{"formula": "V2WHf2Se10", "sg": "P-3m1", "xc": "HSE06", "remark": "doubtful: it includes the strain energy of another functional's geometry", "E_f [eV/atom]": -0.94}
{"formula": "SbGaO3", "sg": "Pnma", "case": "in the SbInO3 lattice", "xc": "PBEsol", "electron band mass [m_0]": 1.14}
{"formula": "MnB4", "sg": "Pnnm", "case": "-1.5% uniaxial strain along [001]", "xc": "r²SCAN", "mean density of states in a window of roughly ±0.2 eV centred on E_F [states/eV per atom]": 0.140, "spin polarization P close to the Fermi level [%]": 11.22, "largest single-site spin moment (m_max) [μ_B]": 0.734}
{"formula": "Ti2SnS4Te2", "sg": "Cm", "xc": "LDA", "remark": "doubtful: it includes the strain energy of another functional's geometry", "E_f [eV/atom]": -0.85}
{"formula": "HgCd7SeTe7", "sg": "Pmm2", "xc": "r²SCAN", "electron band mass [m_0]": 0.07}
{"formula": "Sc3As2Te", "sg": "P63/mmc", "xc": "PET-OMat-S (machine-learned potential)", "atomic volume [A^3/atom]": 22.2}
{"formula": "Zn2MnMgN", "sg": "P4/mmm", "case": "in the MgMnNi2N lattice", "xc": "PBEsol", "mean nearest-neighbour (NN) spacing [Å]": 2.039, "average of the 2 shortest interatomic distances from the Zn site [Å]": 1.922}
{"formula": "Mo2TaSe4Te2", "sg": "P3m1", "xc": "r2SCAN+rVV10", "mean density of states in a window of roughly ±0.2 eV centred on E_F [states/eV per atom]": 0.522}
{"formula": "MgIn2S4", "sg": "P63mc", "experiment": "MgIn2S4 (Fd-3m): volume 21.80 Å³/atom (diffraction)", "xc": "r2SCAN+D3(BJ)", "atomic volume [A^3/atom]": 23.3}
{"formula": "Ta2Mo4C3", "sg": "C2/m", "case": "C2/m order with 50% unlike pairs", "xc": "PBEsol", "E_f [eV/atom]": -0.32}
{"formula": "C6H7FO3", "sg": "P1", "case": "at 4 GPa", "xc": "mBEEF", "direction-averaged hole mass m_h (harmonic mean) [m_0]": 5.301}
{"formula": "TaS2 (tantalum(IV) sulfide)", "sg": "P42/mnm", "experiment": "TaS2 (Fmm2): volume 35.06 Å³/atom (diffraction)", "xc": "r2SCAN+D3(BJ)", "atomic volume [A^3/atom]": 19.9}
{"formula": "CuCd2GaS4", "sg": "I-42m", "case": "-1.5% uniaxial strain along [001], other dimensions held", "xc": "HSE06", "calculated E_g (direct) [eV]": 1.983, "direction-averaged hole mass m_h (harmonic mean) [m_0]": 0.781, "total energy per atom referenced to zero strain [meV per atom]": 1.565, "σ (uniaxial, tension positive) [GPa]": -1.374}
{"formula": "CsBrF6 (caesium hexafluorobromate)", "sg": "R-3m", "xc": "PBEsol", "remark": "doubtful", "cell length c [Å]": 15.71}
{"formula": "TiCa2O3F2", "sg": "P4/nmm", "case": "in the Sr2TiO3F2 lattice", "xc": "HSE06", "calculated band-gap energy [eV]": 3.80}
{"formula": "Hg2Cd3SSe4", "sg": "R3m", "case": "-1% strain applied along the [0001] axis", "xc": "HSE06", "calculated E_g (direct) [eV]": 0.604}
{"formula": "Mo2VSn2S10", "sg": "P-3m1", "xc": "LDA", "remark": "doubtful: it includes the strain energy of another functional's geometry", "E_f [eV/atom]": -0.61}
{"formula": "Zn4Sc3Si2", "sg": "P-62m", "xc": "r²SCAN", "cell length a [Å]": 6.461, "cell length c [Å]": 4.087, "density [g/cc]": 5.087, "mean nearest-neighbour (NN) spacing [Å]": 2.605}
{"formula": "Ge", "sg": "P43212", "case": "-1.5% biaxial strain in the (100) plane", "xc": "HSE06", "calculated E_g (direct) [eV]": 1.076, "median of the energy distribution of optical transitions [eV]": 3.033, "total energy per atom referenced to zero strain [meV per atom]": 5.725, "average in-plane normal stress (+ tensile, − compressive) [GPa]": -2.609}
{"formula": "ordered SnS0.2Te0.8", "sg": "Imm2", "xc": "r²SCAN", "longest Sn bond length in the first coordination shell [Å]": 3.682}
{"formula": "TlCs2Cl5", "sg": "I4mm", "xc": "HLE16", "ε_∞ (isotropic average)": 2.267, "long-wavelength index of refraction (isotropic average)": 1.506}
{"formula": "UPt", "sg": "Cmcm", "case": "+1.2% biaxial strain in the (001) plane", "experiment": "unstrained UPt (phase not stated): band gap 0 eV (a metal, no gap)", "xc": "WC", "calculated band-gap energy [eV]": 0.00}
{"formula": "HgBaSb2", "sg": "P4/nmm", "xc": "MACE-MPA-0 (machine-learned potential)", "remark": "doubtful: it relaxed to a cell whose proportions differ from the given one's by over 8%; without LO-TO splitting", "highest-frequency Γ mode without LO–TO splitting [cm-1]": 116}
{"formula": "LiBa4Bi3O12", "sg": "Im-3m", "xc": "GW (G0W0@r2SCAN)", "calculated band-gap energy [eV]": 2.13}
{"formula": "2H-YCuO2", "sg": "P63/mmc", "xc": "HSE06", "calculated E_g (direct) [eV]": 4.114, "median of the energy distribution of optical transitions [eV]": 9.008}
{"formula": "Pb2Co2Ir2FeMn", "sg": "P-4m2", "xc": "PET-OMat-S (machine-learned potential)", "isotropic shear modulus μ (Hill approximation) [GPa]": 31.80, "Young's modulus (Voigt–Reuss–Hill average) [GPa]": 88.96, "stiffness matrix element C11 [GPa]": 209.0, "stiffness matrix element C12 [GPa]": 92.90, "stiffness matrix element C13 [GPa]": 137.2, "stiffness matrix element C33 [GPa]": 162.4}
{"formula": "Pt4PdNi7", "sg": "P-1", "xc": "r²SCAN", "calculated band-gap energy [eV]": 0.00}
{"formula": "C2H10BN", "sg": "P21/c", "case": "under 3 GPa pressure", "xc": "HSE06+BSE", "lowest direct exciton binding energy [eV]": 1.388, "spectral position of the lowest-energy bright exciton [eV]": 6.542, "n at 589 nm including e–h interaction": 1.724}
{"formula": "VNb3O8F4", "sg": "Pmm2", "case": "in the TaNb3O8F4 lattice", "xc": "r²SCAN", "remark": "doubtful", "direction-averaged hole mass m_h (harmonic mean) [m_0]": 1.678}
{"formula": "Cd3MnS3Se", "sg": "P4/mmm", "xc": "r²SCAN", "remark": "not the ground state; doubtful", "optical constant k at λ = 589 nm": 0.075}
{"formula": "Ni2PdPt2Fe5", "sg": "P4/mmm", "xc": "PBEsol", "atomic volume [A^3/atom]": 12.4}
{"formula": "V5RhIn2", "sg": "P-4m2", "case": "+1.5% shear strain between [100] and [001]", "xc": "r²SCAN", "mean nearest-neighbour (NN) spacing [Å]": 2.514, "distance from rhodium to the closest atom in its first coordination shell [Å]": 2.490, "longest Rh bond length in the first coordination shell [Å]": 3.065}